Simulation summary

Q: What does DFT-PBEsol give for the yttrium titanium nitride YTi2N3 (P-3m1) (fixed YHf2N3 cell)?
A: The D(E) averaged from about 0.2 eV below to about 0.2 eV above EF is 0.401 states/eV per atom.

Task: estimate the DFT-PBEsol result for C49 zirconium disilicide ([100] axis strained uniaxially by +3%) (remark: without LO-TO splitting).
Answer: highest phonon wavenumber at q = 0 (without LO–TO splitting) 435 cm⁻¹

Q: What does DFT-r2SCAN give for the strontium thorium sulfide Sr2ThS4 (Cmmm) (remark: doubtful)?
A: The harmonic average of the effective mass of holes over crystal directions is 1.556 m_e.

Task: estimate the MS-B86bl result for Cs2ZnSi (Cmcm).
Answer: ΔEf 0.06 eV per atom

Task: estimate the DFT-PBEsol result for the V-Ru compound VRu (P4/nmm).
Answer: volume per atom 13.2 Å³ per atom
As measured, VRu (Pm-3m) has a volume of 13.50 Å³/atom (diffraction).

Q: What does DFT-HSE06 give for the strontium manganese palladium oxide Sr4MnPdO6 (C2/m)?
A: The maximum atom-resolved spin moment is 3.404 μ_B.

Q: What does DFT-PBEsol give for Mg2ZnO3 (Immm)?
A: The ΔEf is -1.91 eV per atom.

Q: What does DFT-PBEsol give for CdMgSSe (R3m) (remark: doubtful)?
A: The static dielectric constant ε0 is 8.6.

Task: estimate the r²SCAN+D3(BJ) result for LuSeF (P-6m2).
Answer: volume per atom 17.1 Å³ per atom

Q: What does DFT-PBEsol give for SrBiAgSe3 (Cmcm) (remark: doubtful)?
A: The harmonic average of the effective mass of holes over crystal directions is 0.364 m_e.

Q: What does PET-MAD-S 1.6 (machine-learned potential) give for rhombohedral barium bismuth oxide (+1.5% (11-20) biaxial strain) (remark: doubtful: the cells may differ in a second way, such as a distortion that only some of them made, so their differences needn't come from the stated change)?
A: The total energy per atom referenced to zero strain is 2.167 meV per atom.

Task: estimate the DFT-r2SCAN result for Zn4SnSiO8 (I-4) (remark: without LO-TO splitting).
Answer: highest phonon wavenumber at q = 0 (without LO–TO splitting) 868 cm⁻¹

Task: estimate the optB88-vdW result for chalcopyrite silver gallium ditelluride (remark: doubtful: the pseudopotential, basis or grid may have caused an error; without LO-TO splitting).
Answer: highest phonon wavenumber at q = 0 (without LO–TO splitting) 228 cm⁻¹

Task: estimate the HSEsol result for Cu2SiS2Te (Imm2) (at 4 GPa).
Answer: calculated E_gap 1.54 eV

Q: What does HISS give for the zirconium titanium germanide ZrTiGe (P-62m)?
A: The calculated E_gap is 0.00 eV.

Task: estimate the HISS result for Zr2Pd2LiAg (Amm2).
Answer: D(E) averaged from about 0.4 eV below to about 0.4 eV above EF 0.306 states/eV per atom

Q: What does DFT-PBEsol give for the barium niobium oxide Ba2Nb2O7 (C2/m) (at 12 GPa) (remark: without LO-TO splitting)?
A: The highest phonon wavenumber at q = 0 (without LO–TO splitting) is 834 cm⁻¹.

Q: What does DD-RSH-CAM give for the cadmium zinc telluride Cd3ZnTe4 (Pmm2)?
A: The calculated E_gap is 1.85 eV.

Task: estimate the DFT (LDA) result for Sn6CSi3 (R3m).
Answer: volume per atom 24.5 Å³ per atom

Task: estimate the DFT-PBEsol result for Mg2SiGeP3Bi (P1).
Answer: electron effective mass m* 0.27 m_e

Q: What does G0W0+BSE give for MgSnO3 (magnesium metastannate) (R32)?
A: The BSE refractive index at 589 nm is 1.901.

Task: estimate the DFT (LDA) result for MgZnO2 (P-4m2).
Answer: ΔEf -2.30 eV per atom

Q: What does DFT-HSE06 give for MgZn3S2Se2 (R3m)?
A: The calculated E_gap is 0.53 eV.

Task: estimate the r²SCAN+rVV10 result for theta-MnN (I4/mmm) (-1.5% uniaxial strain along [110]).
Answer: volume per atom 9.0 Å³ per atom